Computed values

We ran GGA-PBEsol on Na₆S₂Se (space group I4/mmm) and found that its mean atomic volume is 24 Å³/atom. When B₂PAs (space group I-42d) is calculated with r²SCAN, the mean atomic volume is 13 Å³/atom. We ran MS0 on MgLiVO₄ (space group Cmcm) and found that its mean atomic volume is 11 Å³/atom. Experiment gives MgLiVO4 (Cmcm) a volume of 10.80 Å³/atom (293 K, diffraction). We ran rev-vdW-DF2 on antiperovskite Sc₃TlC and found that its mean atomic volume is 19 Å³/atom. We ran SCAN on KBC (space group P6₃/mmc) and found that its mean atomic volume is 11 Å³/atom. We ran r²SCAN on Y₂Rh₃Ge (space group R-3m) and found that its mean atomic volume is 18 Å³/atom. We ran HSE12s+SOC on Pt₃Rh (space group Pm-3m) (under 6 GPa) and found that its mean atomic volume is 14 Å³/atom. We ran SevenNet-l3i5 (machine-learned potential) on Cs₂MgPbS₄ (space group I-42m) and found that its mean atomic volume is 33 Å³/atom. We ran r²SCAN on BeMg₃Te₃S (space group Cm) and found that its mean atomic volume is 28 Å³/atom. When VCr₃Se₅S (space group P1) is calculated with MACE-MPA-0 (machine-learned potential), the mean atomic volume is 20 Å³/atom. We ran PBEsol+D3(BJ) on silver zinc iodide (Ag₂ZnI₄) (space group I-4) and found that its mean atomic volume is 32 Å³/atom. We ran MACE-MPA-0 (machine-learned potential) on MnGaGe (space group Fmmm) and found that its mean atomic volume is 15 Å³/atom.